First-principles data

formula  symmetry  system  theory  remark  result  experiment
Ta2Mo  P-3m1  on the lattice of W2Mo  rSCAN  -  DOS near EF (about ±0.2 eV) 0.836 states/eV per atom; mean magnitude of the group velocity on the Fermi surface 4.972 10⁵ m/s  -
NiAs-type NiBi  -  -  r2SCAN  -  DOS near EF (about ±0.2 eV) 0.608 states/eV per atom; mean magnitude of the group velocity on the Fermi surface 6.219 10⁵ m/s  -
ordered Sn0.5Ge0.5Se2  P-3m1, trigonal  +1.2% uniaxial strain along [0001]  LDA  -  DOS near EF (about ±0.2 eV) 0.209 states/eV per atom; strain energy 0.191 meV atom⁻¹; axial stress under uniaxial loading (tensile positive) 0.240 GPa  -
Hf2V3N5  R-3m, rhombohedral  +1.6% biaxial strain in the (0001) plane, other dimensions held  LAK  -  DOS near EF (about ±0.2 eV) 0.696 states/eV per atom  -
GeWO5  Amm2, orthorhombic  -  LDA  -  DOS near EF (about ±0.2 eV) 0.123 states/eV per atom  -
Li2AgAl  Fm-3m  -  r2SCAN+rVV10  -  DOS near EF (about ±0.2 eV) 0.284 states/eV per atom; mean magnitude of the group velocity on the Fermi surface 11.13 10⁵ m/s  -
Ag5CuIn2  Pmm2, orthorhombic  -  PBEsol  -  DOS near EF (about ±0.2 eV) 0.320 states/eV per atom  -
Ge3Si2C  Imm2, orthorhombic  at 5 GPa  PBE+D3(BJ)  -  DOS near EF (about ±0.2 eV) 0.089 states/eV per atom  -
Co2PdPtCu4  P4mm  at 5 GPa  PBEsol  -  DOS near EF (about ±0.2 eV) 0.735 states/eV per atom; spin polarization near the Fermi level -49.25 %; largest local spin magnetic moment μ_spin 1.782 μB  -
BiSbTe3  Cm, monoclinic  -  LDA  doubtful  DOS near EF (about ±0.2 eV) 0.054 states/eV per atom  -
ZrSe  Fm-3m, cubic  on the lattice of TbSe  TPSS  -  DOS near EF (about ±0.2 eV) 1.036 states/eV per atom; mean magnitude of the group velocity on the Fermi surface 5.412 10⁵ m/s  -
BaGe  Cmcm, orthorhombic  -  LDA  -  DOS near EF (about ±0.2 eV) 0.353 states/eV per atom  -
NiAs-type TiAs  P63/mmc  +1.6% biaxial strain in the (0001) plane  optB86b-vdW  -  DOS near EF (about ±0.2 eV) 0.814 states/eV per atom; mean magnitude of the group velocity on the Fermi surface 2.857 10⁵ m/s; strain energy 4.086 meV atom⁻¹; mean in-plane normal stress in the tension-positive convention 2.289 GPa  -
PtCoB2  Pmn2_1, orthorhombic  -  PBEsol  -  DOS near EF (about ±0.2 eV) 0.406 states/eV per atom  -
CoCu  R-3m, rhombohedral  -  PBEsol  -  DOS near EF (about ±0.2 eV) 0.981 states/eV per atom; mean magnitude of the group velocity on the Fermi surface 3.419 10⁵ m/s; spin polarization near the Fermi level -64.80 %; largest local spin magnetic moment μ_spin 1.541 μB; ΔE relative to P-6m2 -15.20 meV atom⁻¹  -
ThGa  Cmcm, orthorhombic  on the lattice of ThAl  LDA  -  DOS near EF (about ±0.2 eV) 0.919 states/eV per atom; mean magnitude of the group velocity on the Fermi surface 3.674 10⁵ m/s  -
Pd2MnNiO4  P2/m, monoclinic  -  optB88-vdW  -  DOS near EF (about ±0.2 eV) 0.462 states/eV per atom; spin polarization near the Fermi level -18.18 %; largest local spin magnetic moment μ_spin 2.560 μB  -
PdNiSi2  Pmc21  -1.6% uniaxial strain along [100]  PBE  -  DOS near EF (about ±0.2 eV) 0.284 states/eV per atom  -
TaNbN2  P3m1  -  WC  -  DOS near EF (about ±0.2 eV) 0.248 states/eV per atom; mean magnitude of the group velocity on the Fermi surface 3.372 10⁵ m/s  -
PtPdNi2Ge4  Pm  -  rSCAN  doubtful: the average over energy may be far from the value at the Fermi level itself, and can even change the other way  DOS near EF (about ±0.2 eV) 0.328 states/eV per atom  -
TiPtIr2Si4  Pm, monoclinic  -  PBEsol  -  DOS near EF (about ±0.2 eV) 0.428 states/eV per atom  -
NbWS4  -  2D slab  AM05  -  DOS near EF (about ±0.2 eV) 0.456 states/eV per atom  -
ThSbTe  P4/nmm, tetragonal  +1% biaxial strain in the (001) plane  PBEsol  -  DOS near EF (about ±0.2 eV) 0.474 states/eV per atom; strain energy 2.657 meV atom⁻¹; mean in-plane normal stress in the tension-positive convention 1.408 GPa  -
tetrataenite (NiFe)  -  -  revPBE  -  DOS near EF (about ±0.2 eV) 0.663 states/eV per atom; mean magnitude of the group velocity on the Fermi surface 4.516 10⁵ m/s; spin polarization near the Fermi level -51.21 %; largest local spin magnetic moment μ_spin 2.766 μB  NiFe (alloy, Fm-3m): ordered moment 2.6 μB (for Fe, neutron diffuse scattering)
Cu2In2SnSb  P-4m2, tetragonal  +1.5% biaxial strain in the (001) plane  PBE  -  DOS near EF (about ±0.2 eV) 0.328 states/eV per atom  -
SnSSe  -  2D slab, on the lattice of WSSe  LDA  -  DOS near EF (about ±0.2 eV) 0.587 states/eV per atom  -
BaSrRuO4  I4mm  +2% biaxial strain in the (001) plane, other dimensions held  PBEsol  -  DOS near EF (about ±0.2 eV) 0.614 states/eV per atom; strain energy 11.71 meV atom⁻¹; mean in-plane normal stress in the tension-positive convention 6.413 GPa  -
AlVGe2  R3m, rhombohedral  at 10 GPa  PBEsol  doubtful  DOS near EF (about ±0.2 eV) 0.644 states/eV per atom  -
YPtCu4  F-43m, cubic  -  r2SCAN  -  DOS near EF (about ±0.2 eV) 0.574 states/eV per atom  -
CoNiGeSi  P2_1/m, monoclinic  -3% biaxial strain in the (001) plane  PBEsol  doubtful: the average over energy may be far from the value at the Fermi level itself, and can even change the other way  DOS near EF (about ±0.2 eV) 0.369 states/eV per atom  -
B32 LiAl  -  -  PBEsol  -  DOS near EF (about ±0.2 eV) 0.198 states/eV per atom; mean magnitude of the group velocity on the Fermi surface 5.392 10⁵ m/s; polycrystalline shear modulus in the Voigt-Reuss-Hill approximation 34.74 GPa; polycrystalline Young's modulus (Hill) 84.55 GPa; second-order elastic constant C11 72.20 GPa; second-order elastic constant C12 38.52 GPa  -
AuZn2Sn2  Ccc2, orthorhombic  +1.5% uniaxial strain along [010]  PBE  -  DOS near EF (about ±0.2 eV) 0.390 states/eV per atom; axial stress under uniaxial loading (tensile positive) 0.697 GPa  -